DFT results

orthorhombic calcium copper oxide (Ca2CuO3) (space group Immm); revPBE+D3, Reuss's bound, as under hydrostatic pressure; bulk modulus 111 GPa
RbY(TeO3)2 (space group Pnma); r²SCAN+rVV10; volume 17.3 Å³/atom; vs expt.: volume 17.90 Å³/atom (298 K, diffraction)
rock-salt TiN (space group Fm-3m); RPBE; net moment 0.00 μB/atom
cubic osmium telluride (OsTe2) (space group Pa-3); LAK; lattice constant a 6.525 Å; vs expt.: a = 6.38 Å (C2 (pyrite type), diffraction)
orthorhombic LaRh intermetallic (space group Cmcm); PBE+D3; lattice constant a 3.942 Å; lattice constant b 11.141 Å; lattice constant c 4.159 Å
A15 Mo3Si (space group Pm-3n); r²SCAN+rVV10; bulk modulus 270 GPa
CsCl-type TlI (space group Pm-3m); revPBE+D3 (remark: D3 may have made this false); energy of formation -0.68 eV/atom; vs expt.: TlI (II, Cmcm): formation enthalpy -124 kJ/mol (298 K)
orthorhombic barium bismuth indium sulfide (Ba2BiInS5) (space group Cmc21); MS2; energy of formation -1.38 eV/atom